First-principles data

[r2SCAN+rVV10] hexagonal VTe₂ (vanadium ditelluride) (No. 186), at 0.5 GPa (remark: doubtful): volume = 25.9 Å³ per atom; vs measured: VTe2 (C2/m) at ambient pressure: volume 24.47 Å³/atom (diffraction)
[r2SCAN+SOC] NbWMn4 (P-3m1), +3% biaxial strain in the (0001) plane: volume = 12.9 Å³ per atom
[LAK] trigonal In₄N₂AsSb (No. 156): volume = 24.0 Å³ per atom
[HSEsol] tetragonal Ni₃Ru₃GeSi₅ (No. 99): volume = 12.1 Å³ per atom
[r²SCAN] monoclinic Bi₂OS₂ (No. 14): volume = 22.0 Å³ per atom
[CHGNet 0.3.0 (machine-learned potential)] hexagonal TiCo₆Si₄ (No. 187), at 2 GPa: volume = 11.6 Å³ per atom
[BEEF-vdW] cubic BiKCs₂Br₆ (No. 225): volume = 44.9 Å³ per atom
[PBEsol] monoclinic Cu₅Ta (No. 12): volume = 12.5 Å³ per atom
[SevenNet-l3i5 (machine-learned potential)] triclinic TaZr₃Si₄C₈ (No. 1): volume = 12.9 Å³ per atom
[LDA] OsO2F4 (P61), +0.5% biaxial strain in the (0001) plane: volume = 11.8 Å³ per atom
[Stillinger-Weber (force field)] monoclinic HgCd₅S₃Te₃ (No. 8), -0.8% biaxial strain in the (001) plane: volume = 28.8 Å³ per atom
[revTPSS] tetragonal AgCrHf₂ (No. 123): volume = 17.5 Å³ per atom
[rev-vdW-DF2] Hf4ZrS10 (C2/m): volume = 22.0 Å³ per atom
[HSE06+D3] tetragonal CS₂ (carbon disulfide) (No. 136): volume = 31.0 Å³ per atom
[rev-vdW-DF2] Ba2GaSe4 (P21/c): volume = 31.5 Å³ per atom
[SevenNet-0 (machine-learned potential)] tetragonal SRO (No. 140): volume = 12.5 Å³ per atom; vs measured: SrRuO3 (Pnma): volume 12.08 Å³/atom (diffraction)